Calculated properties

At the DFT-PBEsol level, monoclinic WCr5 [#12] shows a bulk modulus B of 285 GPa.

According to DFT-PBEsol, hexagonal ordered Hf2In0.5Ga0.5O [#187] has a C33 of 218.4 GPa, a C44 of 78.46 GPa, a ν_H of 0.300, a v_L (polycrystal) of 4.508 km s⁻¹, a transverse wave speed c_T in a polycrystalline solid of 2.408 km s⁻¹ and a θ_D from elastic constants of 320.2 K.

At the PBEsol+D3(BJ) level, triclinic Ga2ZnSTe3 [#1] shows a mean atomic volume of 26.0 A^3/atom.

According to DFT (r2SCAN), trigonal ordered Cd0.5Mg0.5S0.25Se0.75 [#156] has an electron effective mass of 0.18 mₑ.

According to HSE06+BSE, tetragonal AlInZnS4 [#82] (lattice fixed to that of ZnGaAlS4) has a refractive index n at 589 nm with electron-hole interaction of 2.573.

According to DFT-PBEsol, hexagonal AlNb4C2P [#187] (remark: without LO-TO splitting) has a highest optical phonon frequency at Γ of 636 cm-1.

At the DFT (r2SCAN) level, hexagonal Al2Pd [#189] shows a phonon contribution to the basal-plane electrical resistivity at 300 K of 21.05 μΩ-cm, a phonon-induced electrical resistivity in the c direction at 300 K of 24.98 μΩ-cm, a total EPC strength λ of 0.511 and an electron mean free path at 300 K of 8.716 nm.

According to hybrid DFT (HSE06), tetragonal RhZrTi4 [#123] (lattice fixed to that of Hf4ZrRh) has a calculated electronic band gap of 0.00 eV.

According to DFT (LDA), monoclinic Al2Ti5 [#12] (pressurized to 6 GPa) has a mean atomic volume of 15.0 A^3/atom.

At the PBEsol+SOC level, orthorhombic PtPO2F6 [#65] shows a largest atomic spin magnetic moment of 0.355 μ_B and a largest magnitude of the atomic orbital moment μ_L of 0.357 μ_B.

At the DFT (LDA) level, tetragonal ordered Ge0.125Si0.875 [#115] (under biaxial strain of +3% in the (001) plane) shows a calculated electronic band gap of 0.00 eV.

At the r2SCAN+D3(BJ) level, MoSSe [Cm] (+2.25% biaxial strain in the (100) plane) shows an energy relative to the unstrained structure of 14.76 meV/atom and a ⟨σ_∥⟩ (tension positive) of 5.313 GPa.

According to SG4, tetragonal In2ZnY3 [#123] has a mean density of states in a window of roughly ±0.4 eV centred on E_F of 0.613 states/eV per atom.

At the N12 level, cubic Cd3Nb [#221] shows a mean atomic volume of 19.3 A^3/atom. Measurements on it find a volume of 18.72 Å³/atom (diffraction).

At the PET-OMat-S (machine-learned potential) level, tetragonal IrTa [#123] shows a mean atomic volume of 16.1 A^3/atom. Experiment gives IrTa (Pmma) a volume of 15.47 Å³/atom (diffraction).

According to DFT (r2SCAN), orthorhombic Ga4NP2Bi [#25] has an a of 3.634 Å, a unit cell dimension b of 3.912 Å, a c lattice constant of 11.36 Å, a density ρ of 5.796 g cm⁻³ and an average nearest-neighbor distance of 2.274 Å.

According to DFT (LDA), SC16 gallium arsenide has a frequency of the lowest Γ-point optical mode (negative values denote imaginary frequencies) of 61.00 cm-1.

At the DFT-PBEsol level, hexagonal Zr3Li [#194] (remark: doubtful: the average over energy may be far from the value at the Fermi level itself, and can even change the other way) shows a mean density of states in a window of roughly ±0.2 eV centred on E_F of 1.272 states/eV per atom.

According to vdW-DF3-opt1, tetragonal AuHf5 [#123] has a frequency of the lowest Γ-point optical mode (negative values denote imaginary frequencies) of 62.08 cm-1.

According to MACE-MPA-0 (machine-learned potential), orthorhombic cobalt monosilicide [#71] has a frequency of the lowest Γ-point optical mode (negative values denote imaginary frequencies) of 109.0 cm-1.

According to DFT-PBEsol, SrClI [P4/nmm] (on the lattice of SrBrI) has a frequency of the lowest Γ-point optical mode (negative values denote imaginary frequencies) of 30.31 cm-1, a mean high-frequency relative permittivity of 3.903, a long-wavelength index of refraction (isotropic average) of 1.976 and a n_e − n_o of -0.011.

According to DFT-PBEsol, ZrTaTiSi6 [P2] has a mean density of states in a window of roughly ±0.2 eV centred on E_F of 0.297 states/eV per atom, a Voigt–Reuss–Hill shear modulus of 129.8 GPa, an aggregate Young's modulus Y (VRH) of 307.8 GPa, a ν_H of 0.186, a v_L (polycrystal) of 7.423 km s⁻¹ and a transverse wave speed c_T in a polycrystalline solid of 4.612 km s⁻¹.

According to hybrid DFT (HSE06), monoclinic ordered Ga0.25Al0.75As0.5P0.25Sb0.25 [#6] (under biaxial strain of -1% in the (001) plane) has a longest As bond length in the first coordination shell of 2.515 Å and a (001) out-of-plane strain of 0.501 %.

According to DFT (LDA), cubic ZnAgPd2 [#225] has a frequency of the lowest Γ-point optical mode (negative values denote imaginary frequencies) of 149.8 cm-1.